ordered Mg$_{0.5}$Zn$_{0.5}$O [P$\bar{3}$m1, trigonal], +0.5% uniaxial deformation along [0001] by DD-r²SCANH => calculated E$_{g}$^dir 4.802 eV; vs experiment: Mg0.5Zn0.5O (alloy, P63mc): band gap = 4.5 eV (film)
Ca$_{2}$BiSbO$_{6}$ [C2/m, monoclinic], using the Ca$_{2}$InSbO$_{6}$ cell parameters by HSE06 => calculated E$_{g}$^dir 4.404 eV
Al$_{3}$PAsSb [P3m1, trigonal] by HSE06 => calculated E$_{g}$^dir 1.221 eV
Ge2Si [P3m1], -2.25% biaxial strain in the (0001) plane, other dimensions held by GLLB-SC => calculated E$_{g}$^dir 1.316 eV
SnGe7Si4 [P1] by r²SCAN => calculated E$_{g}$^dir 0.597 eV
K$_{4}$GaBr$_{5}$ [I4, tetragonal], biaxially strained by +1% in the (001) plane by WC => calculated E$_{g}$^dir 3.330 eV
H$_{2}$HgNCl [Pmma, orthorhombic], -1% uniaxial deformation along [010] by DD-r²SCANH => calculated E$_{g}$^dir 5.084 eV
VNIF$_{3}$ [P$\bar{1}$, triclinic] by HSE06+D3(BJ) => calculated E$_{g}$^dir 2.909 eV, VRH shear modulus G 7.90 GPa, Young's modulus (Voigt–Reuss–Hill average) 20.56 GPa, isotropic Poisson ratio (VRH) 0.301